α-VIr by SCAN => cell volume per atom 13.3 Å³ per atom [experiment: volume 13.67 Å³/atom (diffraction)]
rhombohedral BiFeO₃ in R3c by PBE => cell volume per atom 12.8 Å³ per atom [experiment: volume 12.40 Å³/atom (10 K, diffraction)]
PbHfO3 in Pbam by vdW-DF-cx => cell volume per atom 13.9 Å³ per atom [experiment: volume 13.97 Å³/atom (diffraction)]
Mo₂C in Pbcn by LAK => cell volume per atom 12.7 Å³ per atom
LaB₄ in P4/mbm by revTPSS => cell volume per atom 11.0 Å³ per atom [experiment: volume 11.21 Å³/atom (diffraction)]
Ag₂PdO₂ in Immm by rVV10 => cell volume per atom 14.3 Å³ per atom [experiment: volume 13.56 Å³/atom (diffraction)]
Cs3Cu2I5 in Pnma by LAK => cell volume per atom 44.1 Å³ per atom [experiment: volume 42.61 Å³/atom (diffraction)]
Ru2VSi in Fm-3m by MS2 => cell volume per atom 12.8 Å³ per atom
tetragonal BaC2 in I4/mmm by r²SCANh => cell volume per atom 23.1 Å³ per atom
CaV₂O₆ in C2/m by SCAN => cell volume per atom 13.9 Å³ per atom
C15 HfCo₂ by MS2 => cell volume per atom 13.4 Å³ per atom [experiment: volume 13.68 Å³/atom (diffraction)]
Ba₂GdInSe₅ in Cmc2₁ by PBE => cell volume per atom 31.0 Å³ per atom [experiment: volume 29.57 Å³/atom (153 K, diffraction)]
cubic RuSe₂ by PBE0 => cell volume per atom 17.4 Å³ per atom [experiment: volume 17.41 Å³/atom (diffraction)]
Cd₁₂Ge₁₇B₈O₅₈ in P-4 by PBEsol => cell volume per atom 11.1 Å³ per atom [experiment: volume 11.02 Å³/atom (293 K, diffraction)]
CaWO₄ in I4₁/a by vdW-DF3-opt2 => cell volume per atom 12.9 Å³ per atom [experiment: volume 13.03 Å³/atom (diffraction)]
GdPd₃ in Pm-3m by revPBE => cell volume per atom 18.3 Å³ per atom [experiment: volume 16.98 Å³/atom (diffraction)]